Task: estimate the r2SCAN, quasi-harmonic to first order result for BaTb<sub>2</sub>CoO<sub>5</sub> in Immm.
Answer: α<sub>V</sub>/3 at 300 K (r2SCAN) 10.8 10⁻⁶/K, mean α<sub>L</sub> (r²SCAN, 300–1000 K) 11.9 10⁻⁶/K, r2SCAN-calculated mean Grüneisen constant at 300 K 1.81 and isochoric temperature derivative of pressure at 300 K from r2SCAN 4.56 MPa/K

Task: estimate the r2SCAN, quasi-harmonic to first order result for chalcopyrite LiInS<sub>2</sub>.
Answer: α<sub>V</sub>/3 at 300 K (r2SCAN) 10.2 10⁻⁶/K, mean α<sub>L</sub> (r²SCAN, 300–1000 K) 12.0 10⁻⁶/K, r2SCAN-calculated mean Grüneisen constant at 300 K 0.75, linear thermal expansion coefficient along the a axis at 300 K (r2SCAN) 14.2 10⁻⁶/K, α<sub>b</sub> (300 K, r2SCAN) 14.2 10⁻⁶/K and thermal expansion coefficient along the c axis at 300 K calculated with r2SCAN 2.3 10⁻⁶/K
When LiInS2 (orthorhombic wurtzite-type (beta-NaFeO2 type), Pna21) is measured, the linear thermal expansion coefficient is 6.8 10⁻⁶/K (single crystal, along c, 293 K, absolute interferometric dilatometry) and the linear thermal expansion coefficient is 16.4 10⁻⁶/K (single crystal, along b, 293 K, absolute interferometric dilatometry).

Q: What does r2SCAN, quasi-harmonic to first order give for YSiB in P-6m2?
A: The α<sub>V</sub>/3 at 300 K (r2SCAN) is 8.3 10⁻⁶/K, the mean α<sub>L</sub> (r²SCAN, 300–1000 K) is 9.7 10⁻⁶/K and the r2SCAN-calculated mean Grüneisen constant at 300 K is 1.48.

Task: estimate the r2SCAN, quasi-harmonic to first order result for PrNi<sub>2</sub>Pt<sub>3</sub> in P6/mmm.
Answer: α<sub>V</sub>/3 at 300 K (r2SCAN) 8.9 10⁻⁶/K, mean α<sub>L</sub> (r²SCAN, 300–1000 K) 9.4 10⁻⁶/K, r2SCAN-calculated mean Grüneisen constant at 300 K 2.03 and isochoric temperature derivative of pressure at 300 K from r2SCAN 4.93 MPa/K

Q: What does r2SCAN, quasi-harmonic to first order give for MgHfZr in P4/nmm?
A: The α<sub>V</sub>/3 at 300 K (r2SCAN) is 10.6 10⁻⁶/K, the mean α<sub>L</sub> (r²SCAN, 300–1000 K) is 11.4 10⁻⁶/K, the r2SCAN-calculated mean Grüneisen constant at 300 K is 1.23 and the isochoric temperature derivative of pressure at 300 K from r2SCAN is 2.20 MPa/K.

Task: estimate the r2SCAN, quasi-harmonic to first order result for TmIr<sub>3</sub>B<sub>2</sub> in P6/mmm.
Answer: α<sub>V</sub>/3 at 300 K (r2SCAN) 8.9 10⁻⁶/K, mean α<sub>L</sub> (r²SCAN, 300–1000 K) 9.8 10⁻⁶/K, r2SCAN-calculated mean Grüneisen constant at 300 K 2.57, isochoric temperature derivative of pressure at 300 K from r2SCAN 7.05 MPa/K, linear thermal expansion coefficient along the a axis at 300 K (r2SCAN) 5.4 10⁻⁶/K and α<sub>b</sub> (300 K, r2SCAN) 5.4 10⁻⁶/K

Task: estimate the r2SCAN, quasi-harmonic to first order result for antifluorite Na<sub>2</sub>S in Fm-3m.
Answer: α<sub>V</sub>/3 at 300 K (r2SCAN) 25.4 10⁻⁶/K and r2SCAN-calculated mean Grüneisen constant at 300 K 1.34

Q: What does r2SCAN, quasi-harmonic to first order give for BaBiO2I in Cmcm?
A: The α<sub>V</sub>/3 at 300 K (r2SCAN) is 17.6 10⁻⁶/K, the mean α<sub>L</sub> (r²SCAN, 300–1000 K) is 18.2 10⁻⁶/K and the r2SCAN-calculated mean Grüneisen constant at 300 K is 1.18.

Q: What does r2SCAN, quasi-harmonic to first order give for ThOsBN in P4/nmm?
A: The α<sub>V</sub>/3 at 300 K (r2SCAN) is 6.2 10⁻⁶/K, the mean α<sub>L</sub> (r²SCAN, 300–1000 K) is 7.0 10⁻⁶/K, the r2SCAN-calculated mean Grüneisen constant at 300 K is 1.78, the isochoric temperature derivative of pressure at 300 K from r2SCAN is 4.33 MPa/K, the linear thermal expansion coefficient along the a axis at 300 K (r2SCAN) is 6.4 10⁻⁶/K and the α<sub>b</sub> (300 K, r2SCAN) is 6.4 10⁻⁶/K.

Task: estimate the r2SCAN, quasi-harmonic to first order result for half-Heusler YPdSb.
Answer: α<sub>V</sub>/3 at 300 K (r2SCAN) 10.8 10⁻⁶/K, mean α<sub>L</sub> (r²SCAN, 300–1000 K) 11.1 10⁻⁶/K, r2SCAN-calculated mean Grüneisen constant at 300 K 1.82 and isochoric temperature derivative of pressure at 300 K from r2SCAN 3.06 MPa/K

Task: estimate the r2SCAN, quasi-harmonic to first order result for LuCoC<sub>2</sub> in Amm2.
Answer: α<sub>V</sub>/3 at 300 K (r2SCAN) 7.3 10⁻⁶/K, mean α<sub>L</sub> (r²SCAN, 300–1000 K) 8.6 10⁻⁶/K, r2SCAN-calculated mean Grüneisen constant at 300 K 1.38 and isochoric temperature derivative of pressure at 300 K from r2SCAN 3.76 MPa/K

Task: estimate the r2SCAN, quasi-harmonic to first order result for Ca2MgNi3N3 in P-62m.
Answer: α<sub>V</sub>/3 at 300 K (r2SCAN) 6.0 10⁻⁶/K, mean α<sub>L</sub> (r²SCAN, 300–1000 K) 7.3 10⁻⁶/K, r2SCAN-calculated mean Grüneisen constant at 300 K 0.70 and isochoric temperature derivative of pressure at 300 K from r2SCAN 1.43 MPa/K

Task: estimate the r2SCAN, quasi-harmonic to first order result for Mg<sub>3</sub>Ni<sub>2</sub>AuH<sub>3</sub> in Pmmm.
Answer: α<sub>V</sub>/3 at 300 K (r2SCAN) 19.8 10⁻⁶/K and r2SCAN-calculated mean Grüneisen constant at 300 K 1.88

Q: What does r2SCAN, quasi-harmonic to first order give for Ca2BeSi2O7 in P-421m?
A: The α<sub>V</sub>/3 at 300 K (r2SCAN) is 7.9 10⁻⁶/K, the mean α<sub>L</sub> (r²SCAN, 300–1000 K) is 9.6 10⁻⁶/K, the r2SCAN-calculated mean Grüneisen constant at 300 K is 1.14 and the isochoric temperature derivative of pressure at 300 K from r2SCAN is 2.69 MPa/K.

Task: estimate the r2SCAN, quasi-harmonic to first order result for CsKMg<sub>2</sub>F<sub>6</sub> in P4/mmm.
Answer: α<sub>V</sub>/3 at 300 K (r2SCAN) 20.1 10⁻⁶/K, r2SCAN-calculated mean Grüneisen constant at 300 K 1.63 and isochoric temperature derivative of pressure at 300 K from r2SCAN 4.29 MPa/K

Q: What does r2SCAN, quasi-harmonic to first order give for Tm<sub>3</sub>ScNi<sub>8</sub>Sn<sub>4</sub> in P-6m2?
A: The α<sub>V</sub>/3 at 300 K (r2SCAN) is 11.7 10⁻⁶/K, the mean α<sub>L</sub> (r²SCAN, 300–1000 K) is 12.1 10⁻⁶/K, the r2SCAN-calculated mean Grüneisen constant at 300 K is 1.71 and the isochoric temperature derivative of pressure at 300 K from r2SCAN is 4.13 MPa/K.

Q: What does r2SCAN, quasi-harmonic to first order give for ThPaC<sub>2</sub> in R-3m?
A: The α<sub>V</sub>/3 at 300 K (r2SCAN) is 6.2 10⁻⁶/K, the mean α<sub>L</sub> (r²SCAN, 300–1000 K) is 6.6 10⁻⁶/K, the r2SCAN-calculated mean Grüneisen constant at 300 K is 1.36 and the isochoric temperature derivative of pressure at 300 K from r2SCAN is 2.90 MPa/K.

Task: estimate the r2SCAN, quasi-harmonic to first order result for merwinite (Ca<sub>3</sub>MgSi<sub>2</sub>O<sub>8</sub>).
Answer: α<sub>V</sub>/3 at 300 K (r2SCAN) 10.4 10⁻⁶/K, mean α<sub>L</sub> (r²SCAN, 300–1000 K) 11.9 10⁻⁶/K, r2SCAN-calculated mean Grüneisen constant at 300 K 1.31 and isochoric temperature derivative of pressure at 300 K from r2SCAN 3.31 MPa/K
In experiments on Ca3MgSi2O8 (P21/c), the linear thermal expansion coefficient is 13.4 10⁻⁶/K (merwinite, 273 to 1473 K).

Task: estimate the r2SCAN, quasi-harmonic to first order result for Hf<sub>3</sub>Zr<sub>3</sub>IrAl<sub>2</sub> in P-62m.
Answer: α<sub>V</sub>/3 at 300 K (r2SCAN) 8.0 10⁻⁶/K, mean α<sub>L</sub> (r²SCAN, 300–1000 K) 8.5 10⁻⁶/K, r2SCAN-calculated mean Grüneisen constant at 300 K 1.44 and isochoric temperature derivative of pressure at 300 K from r2SCAN 2.83 MPa/K

Task: estimate the r2SCAN, quasi-harmonic to first order result for zircon-type ScPO4 in I41/amd.
Answer: α<sub>V</sub>/3 at 300 K (r2SCAN) 5.7 10⁻⁶/K, mean α<sub>L</sub> (r²SCAN, 300–1000 K) 7.1 10⁻⁶/K, r2SCAN-calculated mean Grüneisen constant at 300 K 1.07 and isochoric temperature derivative of pressure at 300 K from r2SCAN 2.72 MPa/K
Measurements on ScPO4 (I41/amd) find a linear thermal expansion coefficient of 5.5 10⁻⁶/K (zircon, 293 to 1473 K, average over axes, high-temperature XRD).

Q: What does r2SCAN, quasi-harmonic to first order give for Al<sub>4</sub>Si<sub>7</sub>P<sub>5</sub> in P-4m2?
A: The α<sub>V</sub>/3 at 300 K (r2SCAN) is 3.5 10⁻⁶/K, the mean α<sub>L</sub> (r²SCAN, 300–1000 K) is 4.6 10⁻⁶/K, the r2SCAN-calculated mean Grüneisen constant at 300 K is 0.57 and the isochoric temperature derivative of pressure at 300 K from r2SCAN is 0.95 MPa/K.